Zr3SiC4 [P6_3mc, No. 186] was studied in PET-OMat-S (machine-learned potential), where its formation energy equals -0.32 eV per atom.
The Br_S defect (4-fold site) in Chevrel-phase Mo6LaS8 (1-in-16 replacement) was studied in PBE, where its substitution energy equals 0.71 eV.
ordered W0.5Mo0.5O3 [P4/n, No. 85] was studied in PBEsol, where its formation energy equals -2.11 eV per atom.
Within MACE-MPA-0 (machine-learned potential), PtMo(001) surface [Pmma, No. 51] (thickness t = 9.8 Å) is found to have a surface energy of 2.22 J/m².
A vanadium-for-W substitution (site 1 of 2) in ordered Mo0.25W0.75S2 [Imm2, No. 44] (1-in-6 replacement) was studied in r²SCAN+rVV10 (remark: doubtful: it includes the strain energy of another functional's geometry), where its substitution energy equals -0.23 eV.
The Ga_Se^× defect (site 1 of 2) in ε-GaSe (calculated in a cell of 32 atoms) was studied in PBE+D3(BJ), where its mean outward shift of the defect site's first shell of neighbours equals 0.016 Å and its largest shift of a host atom equals 0.111 Å.
Within PBE, Sb substituting for Bi in NiAs-type PtBi [P63/mmc] (1 in 16) (remark: doubtful: it includes the strain energy of another functional's geometry) is found to have a substitution energy of -0.17 eV.
An ultrathin sheet of SnO [Pmn2_1, No. 31] (4 layers thick) was studied in r²SCAN+rVV10 (remark: doubtful), where its height between the outermost atoms equals 19.97 Å.
Within r2SCAN, the O_N defect in TaN [P6_3/mmc, No. 194] (1-in-18 replacement) is found to have a density of states within about 0.4 eV of the Fermi level of 0.083 states/eV per atom.
Within PBE+D3, SrHBr [P4/nmm, No. 129] (remark: doubtful: it includes the strain energy of another functional's geometry) is found to have a formation energy of -1.59 eV per atom.
In2NAs(11-20) surface [P3m1, No. 156] (thickness t = 7.7 Å) was studied in PBEsol+D3(BJ) (remark: doubtful: it includes the strain energy of another functional's geometry), where its surface energy equals 0.57 J/m².
The V_Si^× defect in willemite-II Si3N4 [I-43d, No. 220] (supercell size: 28 atoms, chemical potential limit: Si-rich) was studied in LDA (remark: doubtful: it includes the strain energy of another functional's geometry), where its formation energy equals 11.33 eV.
Within PW91, SnZr2Sr3O9 [Cmmm, No. 65] (remark: doubtful: it includes the strain energy of another functional's geometry) is found to have a formation energy of -3.01 eV per atom.
In experiments on MoSSe (P3m1), the band gap is 1.96 eV (film, 1 layer, 13 K, scanning tunnelling spectroscopy). Cl substituting for Se in MoSSe [P-6m2] (1 in 8) was studied in HSE03, where its calculated widest gap near the Fermi level equals 0.872 eV, its calculated gap between filled and empty levels equals 0.000 eV, its net spin moment of the cell equals 1 μB and its largest spin moment on one atom equals 0.190 μB.
Te4Se5 [P1] was studied in PBE, where its mean distance from Se to its 2 nearest neighbours equals 2.598 Å.
Within PBE+rVV10L, the (100) surface of CaNiZnP2 [I-4m2] (7.7 Å film) (remark: doubtful: it includes the strain energy of another functional's geometry) is found to have a surface energy of 0.99 J/m².